When Rb2KVF6 (Fm-3m) is measured, the volume is 17.36 Å³/atom (diffraction). Rb2KVF6 [Fm-3m] was studied in CHGNet 0.3.0 (machine-learned potential), where its atomic volume equals 18.6 Å^3/atom.
Within PBEsol, Hf₂Zr₂C₃N [R3̄m] (-3.6% biaxial strain in the (0001) plane) is found to have an atomic volume of 11.7 Å^3/atom.
Within PBE, Ti₄MoC₅ [R3̄m] (+1% uniaxial strain along [0001]) is found to have an atomic volume of 10.3 Å^3/atom.
ZrTi₂N₃ [P3̄m1] (P3m1 order with 33% unlike pairs) was studied in vdW-DF-cx, where its atomic volume equals 10.3 Å^3/atom.